1. CuCo<sub>2</sub>AlO<sub>4</sub> [C2/m, monoclinic]: DFT-PBE volume 10.3 Å³/atom
2. Ga<sub>2</sub>AlAs<sub>3</sub> [P3m1, trigonal]: DFT-PBE computed band gap 0.77 eV
3. La<sub>3</sub>Si<sub>2</sub>N<sub>3</sub>O<sub>4</sub> [Immm, orthorhombic], ε<sub>biax</sub> = +1.5% in the (001) plane: MACE-MPA-0 (machine-learned potential) energy relative to the unstrained cell 4.753 meV/atom, mean in-plane stress, positive in tension 4.036 GPa
4. Y<sub>2</sub>Mn<sub>6</sub>Fe<sub>11</sub> [R-3m, rhombohedral]: DFT-PBE largest spin moment on one atom 2.210 μB
5. LiCuInS<sub>3</sub> [Imm2, orthorhombic], at 1.5 gigapascals: DFT-PBEsol density of states within about 0.2 eV of the Fermi level 0.369 states/eV per atom
6. Hf<sub>9</sub>MnO<sub>20</sub> [C2/m, monoclinic]: DFT-r2SCAN computed gap between filled and empty bands at the mesh's k-points, which can be wider than the band gap (0 if under 0.1 eV) 1.25 eV
7. CoSn [P6<sub>3</sub>/mmc, hexagonal]: DFT-PBEsol density of states at the Fermi level 0.756 states/eV per atom, mean Fermi velocity 4.531 10⁵ m/s, spin polarisation near the Fermi level -34.67 %, largest spin moment on one atom 0.884 μB
8. Nd<sub>2</sub>NiO<sub>4</sub> [Fmmm, orthorhombic], at 5 gigapascals: DFT-r2SCAN net magnetic moment 0.00 μB/atom
9. Sc<sub>4</sub>YInN<sub>6</sub> [Pm, monoclinic]: DFT-HSE06 computed smallest direct gap 1.560 eV
10. MgSn<sub>2</sub>O<sub>5</sub> [Cmcm, orthorhombic], at 5 gigapascals: mBJ computed band gap 3.73 eV
11. TiPtSi [F-43m, cubic], uniaxially strained by +1% along [001]: DFT-PBE static dielectric constant 23.5
12. CSi<sub>3</sub> [P3m1, trigonal]: DFT-r2SCAN density of states within about 0.2 eV of the Fermi level 0.182 states/eV per atom, mean Fermi velocity 5.007 10⁵ m/s
13. Nb<sub>3</sub>W<sub>2</sub>Mo<sub>2</sub> [Fmm2, orthorhombic]: DFT-PBEsol density of states within about 0.2 eV of the Fermi level 0.648 states/eV per atom
14. ordered In<sub>0.5</sub>Ga<sub>0.5</sub>N [P-4m2, tetragonal], ε<sub>biax</sub> = -2% in the (001) plane: GW (G0W0 from PBE) computed band gap 0.72 eV; vs experiment: In0.5Ga0.5N (alloy, wurtzite, P63mc): band gap = 1.75 eV (film, 295 K, optical absorption)
15. palmierite-type Sr<sub>3</sub>P<sub>2</sub>O<sub>8</sub>, uniaxially strained by -1% along [11-20]: LAK hole mass (harmonic mean over directions) 2.136 m_e, energy relative to the unstrained cell 0.647 meV/atom, uniaxial stress, positive in tension -1.300 GPa
16. YRh<sub>3</sub>C [Pm-3m, cubic], uniaxially strained by +3% along [111]: r²SCAN+D3(BJ) lowest optical phonon at the zone centre (negative if imaginary) 79.27 cm⁻¹
17. SnZnO<sub>2</sub> [P4mm, tetragonal], at 1.5 gigapascals: DFT-PBEsol density of states within about 0.4 eV of the Fermi level 0.138 states/eV per atom
18. B<sub>8</sub>N<sub>7</sub>As [Fmm2, orthorhombic]: rev-vdW-DF2 formation energy -0.77 eV/atom
19. RuV<sub>2</sub>NbO<sub>8</sub> [C2/m, monoclinic]: DFT-PBE volume 10.6 Å³/atom
20. CoNiAl<sub>2</sub> [P2<sub>1</sub>, monoclinic], uniaxially strained by -1% along [100]: DFT-r2SCAN density of states within about 0.2 eV of the Fermi level 0.729 states/eV per atom, energy relative to the unstrained cell 0.892 meV/atom, uniaxial stress, positive in tension -2.497 GPa
21. Li<sub>2</sub>BaTa<sub>2</sub>O<sub>7</sub> [I4/mmm, tetragonal], uniaxially strained by +1.5% along [110]: DFT-PBEsol (remark: doubtful) hole mass (harmonic mean over directions) 1.395 m_e
22. ordered W<sub>0.5</sub>Mo<sub>0.5</sub>O<sub>3</sub> [Fm-3m, cubic]: DFT-PBE volume 14.0 Å³/atom
23. Ag<sub>2</sub>GeO<sub>2</sub> [C2/c, monoclinic]: LAK computed band gap 1.68 eV
24. ordered Ge<sub>1.5</sub>Si<sub>1.5</sub>N<sub>4</sub> [R3, rhombohedral]: PET-OMat-S+D3(BJ) (machine-learned potential) shear modulus (Hill average) 121.3 GPa, Young's modulus (Hill average) 308.2 GPa, elastic constant C11 414.3 GPa, elastic constant C12 138.5 GPa, elastic constant C13 114.0 GPa, elastic constant C33 451.7 GPa